First-principles data

Q: What does DFT (PBEsol) give for BaSrZrMnO$_6$ [Pmmm] (remark: not the ground state; doubtful: it includes the strain energy of another functional's geometry)?
A: The mixing energy relative to Sr$_2$ZrMnO$_6$ and Ba$_2$ZrMnO$_6$ in the P4/mmm structure is 3.298 meV atom⁻¹.

Task: estimate the PET-MAD-S 1.6+D3(BJ) (machine-learned potential) result for a 2D slab of ordered Al$_{0.25}$In$_{0.75}$Se [P1] (2 layers).
Answer: cleaving energy 0.37 J m-2

Q: What does PET-OMAD-S (machine-learned potential) give for a neutral molybdenum monovacancy (V$_{Mo}$) (site 2 of 2) in MoSiC$_2$ [P3m1] (32-atom cell, from the pure elements)?
A: The energy of formation is 3.52 eV.

Q: What does r2SCAN meta-GGA give for ordered NiGe$_{0.625}$Si$_{0.375}$ [Pm]?
A: The density of states N(E) averaged over approximately E$_F$ ± 0.4 eV is 0.292 states/eV per atom.

Q: What does HSE06 hybrid DFT give for a sheet of epsilon-InSe [P-6m2] (1 layer)?
A: The calculated lowest direct bandgap is 2.513 eV.
Experiment gives InSe (P-6m2) an optical gap of 1.9 eV (film, 2 layers, 300 K, photoluminescence).

Task: estimate the DFT (PBE) result for an antimony-on-silicon substitution (Sb$_{Si}$) in ZnSiO$_3$ [R32] (1 in 8).
Answer: calculated largest E$_g$ near the Fermi energy 1.454 eV and calculated gap between the highest occupied and lowest unoccupied levels 0.000 eV

Q: What does DFT (PBEsol) give for GeSn$_3$Si$_2$N$_8$ [Pm]?
A: The mixing energy relative to GeSi$_5$N$_8$ and GeSn$_5$N$_8$ in the Pm structure is 67.39 meV atom⁻¹.

Q: What does optB88-vdW give for the (100) facet of orthorhombic PtSi [Pnma] (8.4 Å film)?
A: The work function φ is 4.99 eV.
As measured, PtSi (Pnma) has a work function of 5.4 eV (300 K).

Task: estimate the MACE-MPA-0 (machine-learned potential) result for a silicon-on-aluminum substitution (Si$_{Al}$) (5-fold site) in Al$_2$O$_3$ [R3m] (1 in 14).
Answer: substitution energy 2.16 eV

Q: What does DFT (PBEsol) give for Ag$_6$LiInS$_4$ [I222]?
A: The mean nearest-neighbour (NN) distance of indium for a coordination number of 4 is 2.966 Å.

Task: estimate the DFT (PBE) result for Si$_2$CGe [R3m].
Answer: density of states N(E) averaged over approximately E$_F$ ± 0.2 eV 0.217 states/eV per atom

Q: What does DFT (PBE) give for the (11-20) facet of hcp Ag [P6$_3$/mmc] (7.2 Å film)?
A: The density of states N(E) averaged over approximately E$_F$ ± 0.2 eV is 0.280 states/eV per atom.

Task: estimate the LAK result for the (11-20) facet of ordered Cd$_{0.5}$Hg$_{0.5}$Te [P3m1] (4.6 Å film).
Answer: IP 5.48 eV

Task: estimate the r2SCAN+rVV10 result for a neutral Cu-on-Li antisite (site 2 of 2) in Li2CuMoWO8 [P1] (26-atom cell).
Answer: calculated largest E$_g$ near the Fermi energy 0.914 eV and calculated gap between the highest occupied and lowest unoccupied levels 0.000 eV

Q: What does revPBE+D3 give for the (10-10) surface of 6H-ZnS [P63mc] (10.8 Å film)?
A: The E$_{vac}$ − E$_{CBM}$ is 3.69 eV.
In the lab, ZnS (cubic, F-43m) shows an electron affinity of 3.9 eV (298 K).

Task: estimate the PBE0@PBE result for a sheet of ZrSSe [P-3m1] (1 layer).
Answer: IP 6.66 eV

Task: estimate the MACE-MPA-0 (machine-learned potential) result for a neutral gallium monovacancy (V$_{Ga}$) in θ-CuGa$_2$ (24-atom cell, Cu-rich).
Answer: energy of formation 0.65 eV

Task: estimate the MACE-MPA-0 (machine-learned potential) result for AlVC$_2$ [P6$_3$mc].
Answer: frequency of the lowest Γ-point optical mode (negative values denote imaginary frequencies) 123.8 1/cm

Q: What does r2SCAN meta-GGA give for Nb$_3$MoCo$_8$ [P-4m2]?
A: The density of states N(E) averaged over approximately E$_F$ ± 0.4 eV is 1.017 states/eV per atom, the spin polarisation of the electronic states near the Fermi level is -10.53 % and the max. atomic spin moment m$_s$ is 1.694 μ_B.

Task: estimate the HSE06 hybrid DFT result for the (110) facet of Ba$_2$S$_3$ [I4$_1$md] (6.5 Å film).
Answer: calculated E$_g$ 2.70 eV

Task: estimate the DFT (PBE) result for a sulfur-on-arsenic substitution (S$_{As}$) in AgBiAsI [R3m] (14.3% S).
Answer: calculated gap between the highest occupied and lowest unoccupied levels 0.000 eV

Task: estimate the rev-vdW-DF2 result for a manganese-on-chromium substitution (Mn$_{Cr}$) in CrTaS$_4$ [P-6m2] (1 in 4).
Answer: density of states N(E) averaged over approximately E$_F$ ± 0.4 eV 0.509 states/eV per atom, spin polarisation of the electronic states near the Fermi level 10.99 %, net spin magnetic moment per cell 1.018 μ_B and max. atomic spin moment m$_s$ 1.273 μ_B

Task: estimate the r2SCAN+D3(BJ) result for ZnSnAsP [Cc].
Answer: harmonic mean of the directional hole effective masses 0.156 m_0

Task: estimate the DFT (PBE) result for a (100) slab of ZrAl$_3$ (about 8 Å thick).
Answer: density of states N(E) averaged over approximately E$_F$ ± 0.2 eV 0.684 states/eV per atom